| formula | symmetry | case | method | remark | result | experimental value |
|---|---|---|---|---|---|---|
| MnTiO4 | Cmmm, No. 65 | - | DFT (r2SCAN) | not the ground state | maximum local spin moment 2.776 Bohr magnetons | - |
| rhombohedral perovskite barium titanate | - | - | GW (G0W0@LDA) | - | calculated energy band gap 3.74 eV | BaTiO3 (P4mm): band gap = 3.1 eV (bulk) |
| Mn2AuZn | P4/mmm, No. 123 | - | DFT (r2SCAN) | doubtful: it includes the strain energy of another functional's geometry | formation energy from the elements -0.22 eV/atom | - |
| VHfTaC3 | P3m1 | - | DFT-PBE | - | unit-cell parameter a 3.151 Å; c-axis length 30.46 Å; theoretical density 11.32 g/cm3; average nearest-neighbor distance ⟨dNN⟩ 2.194 Å; shortest C–X distance (X in the first shell) 2.146 Å; first-shell C bond distance (max.) 2.308 Å | - |
| Mg3Se2Te | P63mc | - | PET-OMAD-S+D3(BJ) (machine-learned potential) | - | elastic tensor component C44 10.81 GPa; Hill-averaged Poisson ratio 0.382; longitudinal wave velocity of the polycrystalline aggregate 4.074 km/s; transverse elastic wave velocity in the polycrystal 1.780 km/s; Debye temperature (elastic) 198.6 K | - |
| Y6ScAlN8 | C2/m, No. 12 | under uniaxial strain of -3% in the [001] direction | SevenNet-0 (machine-learned potential) | - | average volume per atom 13.5 Å^3/atom | - |
| TiTaAl4 | Amm2, No. 38 | - | PET-MAD-S 1.6 (machine-learned potential) | - | Voigt–Reuss–Hill shear modulus 80.38 GPa; Hill-averaged Young's modulus 195.8 GPa | - |
| PtSn3S5Se3 | Pm, No. 6 | - | optB88-vdW | - | calculated energy band gap 0.32 eV | - |
| SrBi | Cmcm, No. 63 | under 6 GPa | DFT-PBEsol | - | average DOS within approximately ±0.2 eV of the Fermi level 0.609 states/eV per atom; average electron speed at the Fermi level 4.771 10⁵ m/s | - |
| CeGdCuO4 | Cmcm, No. 63 | - | DFT (r2SCAN) | doubtful: it includes the strain energy of another functional's geometry | formation energy from the elements -2.93 eV/atom | - |
| RhPtAl2 | P4/mmm, No. 123 | - | DFT (r2SCAN) | - | average volume per atom 13.8 Å^3/atom | - |
| Hf2Rh | I4/mcm, No. 140 | - | optB88-vdW | - | formation energy from the elements -0.60 eV/atom | Hf2Rh (Fd-3m): formation enthalpy = -201 kJ/mol (give or take 0.016) |
| Hf4AlN3 | P6_3/mmc, No. 194 | - | MACE-MPA-0 (machine-learned potential) | - | Voigt–Reuss–Hill shear modulus 112.1 GPa; Hill-averaged Young's modulus 282.4 GPa; elastic tensor component C11 342.1 GPa; elastic tensor component C12 118.6 GPa; elastic tensor component C13 138.0 GPa; elastic tensor component C33 294.0 GPa | - |
| TlAsGe2N4 | I-4, No. 82 | under 8 GPa | DFT (LDA) | - | calculated energy band gap 0.00 eV | - |
| Ag3Zn | Pm-3m, No. 221 | - | TPSS | doubtful | average DOS within approximately ±0.2 eV of the Fermi level 0.265 states/eV per atom; average electron speed at the Fermi level 11.91 10⁵ m/s | - |
| TaTi2VSi4 | Pmmm, No. 47 | -3.6% biaxial (001) strain at constant perpendicular cell length | DFT-PBE | - | average nearest-neighbor distance ⟨dNN⟩ 2.504 Å; shortest Si–X distance (X in the first shell) 2.477 Å; first-shell Si bond distance (max.) 2.880 Å | - |
| MgZnO2 | P3m1, No. 156 | -3% isotropic strain within the (0001) plane | DFT-PBE | - | strain energy 14.05 meV atom⁻¹; ⟨σ∥⟩ (tension positive) -6.325 GPa | - |
| gallium(II) sulfide (GaS) | - | atomically thin sheet, at the lattice parameters of GaSe | DFT (r2SCAN) | without LO-TO splitting | highest optical phonon frequency at Γ 334 1/cm | - |
| ScInYN3 | P-3m1 | +1.5% biaxial strain in the (0001) plane, other dimensions held | DFT-PBE | - | harmonic mean of the directional hole effective masses 0.566 m_0; strain energy 7.313 meV atom⁻¹; ⟨σ∥⟩ (tension positive) 5.997 GPa | - |
| Sr2CaMn3O6 | Fmmm, No. 69 | - | PBE+U | - | average volume per atom 15.4 Å^3/atom | - |
| MgHg2Zn2S5 | Imm2, No. 44 | - | DFT (r2SCAN) | - | harmonic mean of the directional hole effective masses 0.378 m_0 | - |
| PtPdTe4 | C2/m | -0.8% biaxial strain in the (001) plane | DFT-PBEsol | - | average DOS within approximately ±0.2 eV of the Fermi level 0.451 states/eV per atom; strain energy 0.982 meV atom⁻¹; ⟨σ∥⟩ (tension positive) -0.836 GPa | - |
| wurtzite SiGe | P63mc | - | DFT (r2SCAN) | - | Voigt–Reuss–Hill shear modulus 63.88 GPa; Hill-averaged Young's modulus 153.2 GPa; energy difference ΔE with respect to the P3m1 phase 0.07 meV atom⁻¹; Hill-averaged Poisson ratio 0.199; empirical-model Hv 9.646 GPa | - |
| In3GaN4 | P3m1, No. 156 | +1.5% isotropic strain within the (0001) plane | DFT (r2SCAN) | - | strain energy 5.272 meV atom⁻¹; ⟨σ∥⟩ (tension positive) 3.934 GPa | - |
| YGa2AlAs4 | Pm, No. 6 | - | DFT-PBEsol | - | d_avg (As site to first-shell neighbours) 2.536 Å | - |
| ZnPbSe2 | R-3m, No. 166 | - | DFT-PBEsol | - | formation energy from the elements -0.44 eV/atom | - |
| TaNb2V3N6 | Pm, No. 6 | under uniaxial strain of -2% in the [010] direction | DFT-PBEsol | - | first-shell Nb bond distance (max.) 2.233 Å; mean lateral strain ε_lat 0.443 % | - |
| TiCo3Al2 | P-3m1 | - | EAM (force field) | without LO-TO splitting | highest optical phonon frequency at Γ 293 1/cm | - |
| Sr2TiSnO6 | Pmm2, No. 25 | - | DFT-PBEsol | - | average electron effective mass 1.16 m_0 | - |
| MgZn2O3 | Cc, No. 9 | under uniaxial strain of -4.5% in the [001] direction | optB88-vdW | - | average electron effective mass 0.25 m_0 | - |
| MgTi2O5 | Cmc21 | - | GFN1-xTB (tight binding) | - | energy difference ΔE with respect to the Cmcm phase 8.10 meV atom⁻¹ | - |
| PdNiSi2 | Pmn21 | +5.4% shear strain between [001] and [100] | DFT-PBE | - | average nearest-neighbor distance ⟨dNN⟩ 2.343 Å; shortest Ni–X distance (X in the first shell) 2.329 Å; first-shell Ni bond distance (max.) 2.907 Å | - |